First-principles data

DFT (PBEsol) gives Sc4RhIn (P4/mmm) (on the lattice of Hf4RhIn) a net moment of 0.32 μB/atom.

DFT (PBEsol) gives PbTl2I3Cl (Cm) a volume of 41.8 Å³/atom.

DFT (PBEsol) gives Hf3N4 (C2/m) ((001) in-plane biaxial strain of -2.25%) a calculated band gap of 0.72 eV. Experimentally, unstrained Hf3N4 (I-43d) has a band gap of 2.05 eV (soft X-ray absorption and emission spectroscopy).

HSE06 hybrid DFT gives CsN3 (P4/mmm) a volume of 23.4 Å³/atom.